Computed values

When unstrained RuSb (Pnma) is measured, the volume is 18.15 Å³/atom (diffraction).
Task: estimate the DFT-r2SCAN result for orthorhombic RuSb in Pnma (+1.6% equibiaxial strain in (010)).
Answer: volume 19 Å³/atom

Task: estimate the DFT-PBEsol result for monoclinic Li2NiBr5 in Cm.
Answer: lattice constant a 9.992 Å, lattice constant b 8.751 Å, lattice constant c 5.257 Å, density 4.009 g/cm³, mean distance to the nearest neighbour 2.444 Å and β of the conventional cell 121.7 °

Q: What does PBEsol+DMFT give for tetragonal Fe6InSb in P4/mmm (+2.4% equibiaxial strain in (001))?
A: The largest lasting moment of a d shell in the paramagnet is 2.153 μB and the largest instantaneous moment of a d shell is 2.505 μB.

Task: estimate the DFT-HSE06 result for rhombohedral Y3Lu3Zn2N2 in R-3m.
Answer: theoretical band gap 0.0 eV

Task: estimate the OFR2 result for orthorhombic ZrPdGe in Pnma.
Answer: theoretical band gap 0.0 eV

Q: What does DFT-r2SCAN give for tetragonal HfZrTi2Fe2Ru2 in P-4m2?
A: The bulk modulus is 198 GPa.

Q: What does BLYP give for trigonal NaLa2Se3 in P-3m1?
A: The energy of formation is -1.9 eV/atom.

Q: What does r2SCAN+D3(BJ) give for 1T-VS2 in P-3m1 (at 4.5 GPa)?
A: The change in volume is -7.455 %.

Q: What does DFT-PBEsol give for trigonal TlSnSbBr6 in P312?
A: The hole mass (harmonic mean over directions) is 0.528 m_e.

Task: estimate the PBEsol+DMFT result for HfNb3Co8Al4 in Pm-3m.
Answer: theoretical band gap 0.0 eV

Q: What does DFT-PBEsol give for tetragonal Cr3Ni2 in P4/mmm (remark: doubtful; without LO-TO splitting)?
A: The top optical phonon is 292 cm-1.

Task: estimate the evGW@r2SCAN result for orthorhombic C2N2Se3 in Pnma.
Answer: theoretical band gap 4.5 eV

Q: What does BEEF-vdW give for BaRu2Ge2 in Fddd (at 6 GPa)?
A: The volume is 21 Å³/atom.

Task: estimate the r2SCAN-L result for Sr3V2O8 in R-3m (-1.5% biaxial strain in the (0001) plane) (remark: doubtful).
Answer: hole mass (harmonic mean over directions) 2.238 m_e

Task: estimate the DFT-PBEsol result for tetragonal InAl4As4Sb in I-4m2 (+0.8% equibiaxial strain in (001)).
Answer: mean electron mass 0.09 m_e

Q: What does DFT-PBEsol give for tetragonal Nb2Mn4GeSi in P4/mmm?
A: The bulk modulus is 233 GPa.